Formula	Space group	Method	Remark	Formation energy from the elements [eV per atom]	measured
LaPdSn2	Cmcm	PET-OMAD-S (machine-learned potential)	-	-0.8	-
Zn$_{2}$SeO	P$\bar{4}$m2	LDA	-	-1.1	-
Sc$_{6}$MnZnN$_{2}$	R32	PET-OMat-S (machine-learned potential)	-	-0.8	-
Sc$_{6}$LuGaO	F$\bar{4}$3m	r2SCAN	-	-0.8	-
NaLi$_{2}$AcBi$_{2}$	P$\bar{3}$m1	PET-OMat-S (machine-learned potential)	-	-0.7	-
W4CoAl3	Cm	PET-OMat-S (machine-learned potential)	-	0.0	-
Rb$_{2}$GeBr$_{2}$I$_{2}$	I4/mmm	LAK	-	-1.4	-
SbAl3N2P2	P3m1	PBEsol	-	-0.5	-
Cd5S2Se2Te	C2/m	BLYP	doubtful: it includes the strain energy of another functional's geometry	-0.3	-
MoPtSe$_{2}$Te$_{2}$	P$\bar{3}$m1	HSE06	doubtful: it includes the strain energy of another functional's geometry	-0.3	-
Fe$_{2}$Co$_{3}$In	C2/m	BLYP	doubtful: it includes the strain energy of another functional's geometry	0.2	-
Na2CdZnF6	Fm-3m	PBEsol	-	-2.3	-
Ga$_{6}$AlAs$_{6}$Sb	R3m	PET-OMat-S+D3(BJ) (machine-learned potential)	-	-0.3	-
Cr$_{6}$Al$_{2}$GaB$_{6}$	C2/m	r2SCAN	doubtful: it includes the strain energy of another functional's geometry	-0.3	-
CaCoFeGe₂	I4̄m2	PBEsol	-	-0.4	-
MnCo$_{2}$Al	P4/mmm	PET-OMat-S (machine-learned potential)	-	-0.3	MnCo2Al (alloy, Pm-3m): formation enthalpy = -110.4 kJ/mol (298 K, high-temperature direct synthesis calorimetry)